{"formula": "Sn2HfSSe5", "sg": "Cm, No. 8", "case": "two-dimensional crystal, 1 layer", "xc": "DFT (LDA)", "remark": "doubtful", "EA [eV]": 5.7}
{"formula": "3C-aluminum nitride (110)", "case": "9.3 Å film", "xc": "hybrid DFT (HSE06)", "EA [eV]": 2.8, "lab value": "AlN (phase not stated): electron affinity = 1.9 eV (clean surface, approximate)"}
{"formula": "SiGe", "sg": "Ama2", "case": "(100) surface, 9.8 Å film, hydrogen-capped", "xc": "HSE06@PBE", "EA [eV]": 3.2}
{"formula": "wurtzite BeO", "sg": "P63mc", "case": "(10-10) surface, 18.7 Å film", "xc": "PW91", "EA [eV]": 1.4, "lab value": "BeO (P63mc): electron affinity = 1.5 eV"}
{"formula": "monoclinic GaAlO3 (100)", "sg": "C2/m, No. 12", "case": "5.2 Å film", "xc": "DFT-PBE", "EA [eV]": 4.4}
{"formula": "GeSSe", "sg": "P2/m", "case": "sheet, 2 layers", "xc": "DFT (r2SCAN)", "EA [eV]": 5.8}
{"formula": "θ-alumina (100)", "sg": "C2/m, No. 12", "case": "11.4 Å film", "xc": "PBE+D3(BJ)", "EA [eV]": 2.3, "lab value": "Al2O3 (amorphous): electron affinity = 3 eV"}
{"formula": "CsTlClI", "sg": "P4mm", "case": "(110) surface, 10.2 Å film", "xc": "DFT (r2SCAN)", "EA [eV]": 1.9}
{"formula": "orthorhombic germanium monosulfide", "case": "two-dimensional crystal, 3 layers", "xc": "rVV10", "EA [eV]": 3.6, "lab value": "GeS (Pnma): electron affinity = 4.11 eV (photoemission ionisation energy minus band gap)"}
{"formula": "diamond cubic silicon (111)", "case": "15.8 Å film, hydrogen-capped", "xc": "hybrid DFT (HSE06)", "EA [eV]": 3.6}
{"formula": "Al5PAs3Sb (11-20)", "sg": "R3m, No. 160", "case": "8.1 Å film", "xc": "DFT (LDA)", "EA [eV]": 4.2}
{"formula": "MgCdZn2O4", "sg": "Cm", "case": "(010) surface, 6.7 Å film", "xc": "DFT-PBEsol", "EA [eV]": 4.4}
{"formula": "Zn2SO (110)", "sg": "P4/mmm, No. 123", "case": "7.1 Å film", "xc": "revPBE", "EA [eV]": 4.3}
{"formula": "wurtzite indium antimonide (11-20)", "case": "9.2 Å film", "xc": "rev-vdW-DF2", "EA [eV]": 4.0, "lab value": "InSb (phase not stated): electron affinity = 4.59 eV (77 K)"}
{"formula": "PbSnBa2O6", "case": "(100) slab, about 9 Å thick, with S for the outermost O", "xc": "HSEsol", "EA [eV]": 6.3}
{"formula": "ordered Ba0.5Sr0.5F2 (11-20)", "sg": "R-3m, No. 166", "case": "6.4 Å film", "xc": "DFT-PBE", "EA [eV]": 1.0}